Compound & Space group & System & Theory & Remark & Result & measured \\
\hline
HfS$_{4}$Sn & P$\bar{3}$m1 & - & PET-OMat-S+D3(BJ) (machine-learned potential) & - & volume 22.1 Å³/atom & - \\
GeScSbTe4 & R3m & +1.6% biaxial strain in the (0001) plane & LDA & - & energy relative to the unstrained cell 3.281 meV/atom; mean in-plane stress, positive in tension 1.180 GPa & - \\
BiNbO$_{6}$Pb$_{2}$ & P4/mmm & - & RPBE & - & density of states within about 0.2 eV of the Fermi level 0.173 states/eV per atom & - \\
S$_{5}$TaV & Cmcm & at p = 6 GPa & rev-vdW-DF2 & - & density of states within about 0.4 eV of the Fermi level 0.505 states/eV per atom & - \\
CuGaSeTe & P$\bar{6}$m2 & - & PBE+D3(BJ) & - & energy of formation -0.14 eV/atom & - \\
Cu$_{2}$NiSb & Fm$\bar{3}$m & - & optB88-vdW & - & volume 14.5 Å³/atom & - \\
As$_{2}$B$_{5}$P$_{3}$ & R3m & - & GFN1-xTB (tight binding) & without LO-TO splitting & top optical phonon 772 cm-1 & - \\
MnFeAs & P-62m & +0.75% biaxial strain in the (10-10) plane & PBE & doubtful & density of states within about 0.2 eV of the Fermi level 0.451 states/eV per atom; spin polarisation near the Fermi level -25.63 % & - \\
CaCl2-type Br$_{2}$Ca & - & -1% uniaxial deformation along [010] & PBE & - & volume 33.6 Å³/atom & unstrained Br2Ca (Pnnm): volume = 32.74 Å³/atom (diffraction) \\
PbGe & F-43m & - & RPBE & - & density of states within about 0.2 eV of the Fermi level 0.208 states/eV per atom; mean Fermi velocity 7.345 10⁵ m/s & - \\
Ag$_{2}$GeMgS$_{4}$ & Aem2 & - & PBEsol & - & density 4.202 g/cm³; mean distance to the nearest neighbour 2.321 Å; lattice constant a 7.965 Å; lattice constant b 8.020 Å; lattice constant c 10.91 Å & - \\
InN$_{7}$Sc$_{3}$Y$_{3}$ & R3m & (0001)-plane biaxial strain: -1.5% & PBEsol & - & volume 12.4 Å³/atom & - \\